Calculated properties

DFT (PBEsol) run on TiTaAl2 (Pmmm) finished: electronic density of states near the Fermi level (within about 0.4 eV) = 0.649 states/eV per atom
WC run on ScGaBi2O6 (R3) finished: highest Γ-point phonon frequency of the simulation cell = 663.0 1/cm
PET-MAD-S 1.6 (machine-learned potential) run on Zn2SnSiN4 (Pc) finished: ΔHf = -0.6 eV/atom
EAM (force field) run on Co2CuAg (P-6m2) finished: elastic tensor component C44 = 40.02 GPa, ν_VRH = 0.358
PBE+D3(BJ) run on AgInI4 (P-3m1), Te substituting for I (site 3 of 4), 1 in 24 finished: lattice parameter a = 4.220 Å, unit cell dimension c = 25.78 Å, average bond length at the dopant site (3 nearest neighbors) = 2.930 Å, change in average atomic volume = -0.582 %
rev-vdW-DF2 run on NbW2MoSe8 (P-6m2), Br dopant on a Se site (site 3 of 4), 1 in 24 finished: electronic density of states near the Fermi level (within about 0.4 eV) = 0.281 states/eV per atom
HSE06+D3(BJ)-ATM run on ordered TaAs0.75P0.25 (C2) (remark: doubtful: it includes the strain energy of another functional's geometry) finished: enthalpy of mixing ΔH_mix from the I41md end members TaAs and TaP = 11.77 meV per atom
DFT (PBEsol) run on Hf3SiO8 (Immm) finished: electron band mass = 0.78 m0
PBE+U run on ordered Mg0.5Zn0.5Rh2O4 (F-43m) finished: harmonic mean of the directional hole effective masses = 2.477 m0
DFT (LDA) run on MoVS4 (P-6m2), neutral Mo vacancy defect, 24-atom cell finished: electronic density of states near the Fermi level (within about 0.4 eV) = 0.705 states/eV per atom, spin polarization near the Fermi level = -2.81 %, total spin moment per cell = 1.81 μB, max. atomic spin moment ms = 0.510 μB
SCAN run on Na2PdC2 (P-3m1), B dopant on a C site, under -2% of biaxial strain in the (0001) plane (on the ordered crystal's own axes), 1 in 12 finished: total spin moment per cell = 1 μB, max. atomic spin moment ms = 0.282 μB
DFT (PBE) run on ordered In0.6Ga0.2Al0.2Sb (R3m), (11-20) slab, 6.8 Å film (remark: doubtful: it includes the strain energy of another functional's geometry) finished: specific surface energy = 0.4 J/m2
DFT (PBEsol) run on Fe2PtPd (Pmmm), (110) slab, 8.7 Å film finished: total magnetic moment per atom = 1.7 μ_B/atom
rigid-ion Morse (force field) run on Ba2SrZr2SnO9 (P3m1) finished: compression modulus = 170 GPa
DFT (PBEsol) run on Ti2PtNiSi2 (Pmn2_1), (100) slab, 5.6 Å film finished: electronic density of states near the Fermi level (within about 0.2 eV) = 0.997 states/eV per atom
r²SCAN+SOC run on tungsten tetraboride (WB4) (Immm), neutral W vacancy defect, under +1.5% of biaxial strain in the (001) plane, 40-atom cell finished: electronic density of states near the Fermi level (within about 0.4 eV) = 0.179 states/eV per atom
optB88-vdW run on SnPtSe4 (C2/m), nanosheet, 1 layer finished: electron affinity = 4.9 eV
SevenNet-0 (machine-learned potential) run on PbHfS3 (Pnma) finished: V/N = 25 Å3/atom [experiment: volume 23.40 Å³/atom (diffraction)]
SevenNet-l3i5 (machine-learned potential) run on θ-Al2Cu (I4/mcm), (100) surface, 12.0 Å film finished: specific surface energy = 1.1 J/m2
DFT (LDA) run on ω-zirconium, (0001) slab, 14.7 Å film (remark: doubtful: it includes the strain energy of another functional's geometry) finished: specific surface energy = 2.2 J/m2 [experiment: Zr (α (hcp), P63/mmc): mean surface energy 1.9 J/m²]
PET-OMat-S (machine-learned potential) run on Mg4SiGe3N8 (P1) finished: ΔHf = -0.8 eV/atom
hybrid DFT (HSE06) run on ordered Mg0.5Zn0.5Se (P6_3mc), (10-10) slab, 3.6 Å film finished: theoretical Eg^dir = 3.526 eV
optB88-vdW run on BaScAlB2O7 (R3) finished: theoretical bandgap energy = 4.4 eV
DFT (PBEsol) run on CuAu-type In0.5Ga0.5P finished: lattice parameter a = 3.988 Å, unit cell dimension c = 5.691 Å, D_calc = 4.523 g/cm³, average nearest-neighbor distance = 2.416 Å, P–neighbour distance averaged over the 4 closest atoms = 2.451 Å
DFT (PBEsol) run on VMoN2 (P-6m2), (11-20) slab, 6.9 Å film finished: vacuum work function = 3.9 eV
DFT (PBEsol) run on Co2Pd (Immm), (001) slab, 11.9 Å film finished: specific surface energy = 2.8 J/m2
DFT (r2SCAN) run on ordered Sn0.5Ge0.5N (Ima2), (010) slab, 11.5 Å film finished: electron affinity = 3.8 eV
DFT (PBEsol) run on HfWCN (P3m1), (11-20) slab, 4.5 Å film finished: vacuum work function = 4.0 eV
hybrid DFT (HSE06) run on Li2ZrTeO6 (R3), Nb substituting for Te, 1 in 4 finished: theoretical largest spacing between adjacent energy levels near the Fermi level = 3.871 eV, theoretical gap between the highest occupied and lowest unoccupied levels = 0.487 eV, total spin moment per cell = 1 μB, max. atomic spin moment ms = 0.257 μB [experiment: undoped Li2ZrTeO6 (R3): band gap 4.06 eV]
DFT (PBE) run on Zr8CN7 (P-1), neutral C self-interstitial, 32-atom cell, from the pure elements finished: formation energy = 4.4 eV
DFT (LDA) run on ZrAsBr (P3m1) finished: electron band mass = 0.76 m0
PBE+D3(BJ) run on Mo3S4SeTe (Cm), nanosheet, 3 layers finished: energy of cleavage = 0.6 J/m2